Crystal & Space group & Case & Method & Remark & Result & experiment \\
\hline
RuAsP & P2/m, monoclinic & - & RPA@r2SCAN & - & enthalpy of formation -0.50 eV per atom & - \\
CrCo$_5$ & P4/mmm, tetragonal & - & MACE-MPA-0 (machine-learned potential) & - & bulk modulus B$_0$ 211 GPa & - \\
BeMnTe$_2$ & I-42d, tetragonal & - & DFT (PBEsol) & - & onset of the high-absorption region (α ≥ 10/μm) 1.743 eV; reflectance at 589 nm 39.61 %; real part of the complex refractive index at 589 nm 3.938; extinction coefficient k at 589 nm 1.304; real part of the complex refractive index at 193 nm 1.833; extinction coefficient k at 193 nm 2.457 & - \\
Y$_2$Ni$_3$ZnGe$_4$ & P-4m2, tetragonal & at 16 GPa & N12 & - & computed energy gap 0.00 eV & - \\
Ir$_8$AgAu & P2/m, monoclinic & - & BLYP & - & average DOS within approximately ±0.2 eV of the Fermi level 0.936 states/eV per atom & - \\
CTe2 & Pbcn & at 1.5 GPa & DSH & - & computed energy gap 0.83 eV & - \\
SnO & Cmce, orthorhombic & - & r2SCAN+rVV10 & - & reciprocal of the direction-averaged inverse hole effective mass 0.728 m_e & - \\
MgCd$_3$S$_2$TeSe & Pm, monoclinic & - & DFT (PBEsol) & - & computed direct band gap 0.638 eV & - \\
NaAlSiO$_4$ & C2, monoclinic & - & r2SCAN meta-GGA & - & enthalpy of formation -2.98 eV per atom & NaAlSiO4 (nepheline, P63): formation enthalpy -490.9 kcal/mol (298 K) \\
pyrochlore-type La$_2$Zr$_2$O$_7$ & - & - & DFT (PBEsol) & doubtful & reciprocal of the direction-averaged inverse hole effective mass 0.802 m_e & - \\
Cs$_2$LiScCl$_6$ & Fm-3m, cubic & - & evGW@r2SCAN & - & computed direct band gap 8.541 eV & - \\
Cd$_5$MgS$_5$Te & P3m1, trigonal & - & MACE-MPA-0 (machine-learned potential) & - & G$_{Hill}$ 13.51 GPa; Young's modulus E in the Hill approximation 36.90 GPa; stiffness matrix element C11 62.84 GPa; stiffness matrix element C12 38.89 GPa; stiffness matrix element C13 32.75 GPa; stiffness matrix element C33 76.49 GPa & - \\
Cu3Sn2Sb & P4/mmm & - & OFR2 & - & V/N 18.2 Å³/atom & - \\
Pb$_7$SSe$_5$Te & R3m, rhombohedral & -1.5% uniaxial deformation along [0001] & GFN1-xTB (tight binding) & - & V/N 26.2 Å³/atom & - \\
Ag2Sc2Te3Se & Pc & - & DFT (PBEsol) & - & average electron effective mass 1.07 m_e & - \\
Mg2Ni & Fm-3m & - & r2SCAN meta-GGA & - & cell length a 6.085 Å; ρ 3.163 g/cm^3; average distance from each atom to its closest neighbor 2.635 Å & Mg2Ni (Mg2Ni type, P6222): density 3.46 g/cm³ \\
V$_6$C$_3$N & R3, rhombohedral & - & HSE06 hybrid DFT & doubtful: it includes the strain energy of another functional's geometry & enthalpy of formation -0.77 eV per atom & - \\
Cu$_2$NiSn & P4/mmm, tetragonal & -4.5% uniaxial deformation along [110] & DFT-LDA & - & computed energy gap 0.00 eV & - \\
CH$_2$ClI & Pna2$_1$, orthorhombic & at 4 GPa & DD-RSH-CAM & - & computed direct band gap 4.999 eV & - \\
AgCd$_2$InSe$_4$ & I-42m, tetragonal & - & DFT-LDA & doubtful: the gap is so narrow that the bands may be crossed or inverted & computed energy gap 0.02 eV & - \\
Pd$_2$SbTe$_3$ & P-3m1, trigonal & - & PET-OMat-S (machine-learned potential) & - & enthalpy of formation -0.33 eV per atom & - \\
C$_{10}$H$_{10}$Au$_2$Cl$_2$N$_2$S$_2$ & P-1, triclinic & - & HSE06+D3 & - & ρ 2.959 g/cm^3; average distance from each atom to its closest neighbor 1.294 Å; cell length a 8.891 Å; b 9.341 Å; c 10.00 Å; ⟨d⟩ from the S site to its 2 NNs 1.706 Å & - \\
Mn4Pt2CuAg & C222 & +2% biaxial strain in the (001) plane & HISS & doubtful: the result may have an error that comes from the set-up or the analysis & total magnetic moment per atom 0.03 μB per atom & - \\
C$_{14}$H$_{14}$N$_4$O$_6$ & P-1, triclinic & at 2 GPa & HSE06+D3 & - & cell length a 3.522 Å; b 7.322 Å; c 12.21 Å; ρ 1.785 g/cm^3; average distance from each atom to its closest neighbor 1.132 Å; shortest N–neighbor distance in the first coordination shell 1.017 Å & C14H14N4O6 (P-1): a = 3.671, b = 7.603, c = 12.478 Å (single crystal, 100 K, single-crystal X-ray diffraction, on the paper's own axes) \\